Computed values

compound & symmetry & system & expt. & method & remark & result \\
\hline
alpha-TeO2 & - & - & band gap 3.58 eV (powder, 295 K, diffuse reflectance) & PBEsol & - & theoretical band gap 2.9 eV \\
Ca4La4IrRu & I4/mmm & - & - & PBEsol & - & volume 35 Å³/atom \\
NaBaAgSnTe4 & I-4 & - & - & LDA & doubtful: it includes the strain energy of another functional's geometry & formation energy -0.6 eV/atom \\
HfAuIn & F-43m & - & - & r2SCAN & - & hole mass (harmonic mean over directions) 0.512 m_e \\
MgZnCd3Te5 & P1 & - & - & PET-OMat-S (machine-learned potential) & - & formation energy -0.5 eV/atom \\
HfMnCoGe & F-43m & - & - & HSE06 & - & theoretical smallest direct gap 1.520 eV \\
B2 NiAl & - & - & - & vdW-DF-C09 & - & density of states within about 0.4 eV of the Fermi level 0.440 states/eV per atom \\
SiSTe & R-3m & (0001)-plane biaxial strain: -0.75% & - & rVV10 & - & lowest optical phonon at the zone centre (negative if imaginary) 22.85 cm⁻¹ \\
ScAuGe & P63mc & +0.5% uniaxial strain along [11-20] & unstrained ScAuGe (P63mc): volume 18.34 Å³/atom (diffraction) & MS-PBEl & - & volume 19 Å³/atom \\
PtGe & P3m1 & using the SnGe cell parameters & - & PBEsol & - & lowest optical phonon at the zone centre (negative if imaginary) 33.82 cm⁻¹ \\
B4P2AsSb & Amm2 & at a pressure of 5 GPa & - & AM05 & - & volume 13 Å³/atom \\
CdZn2Se3 & Imm2 & at 2 GPa & - & vdW-DF-C09 & - & volume 24 Å³/atom \\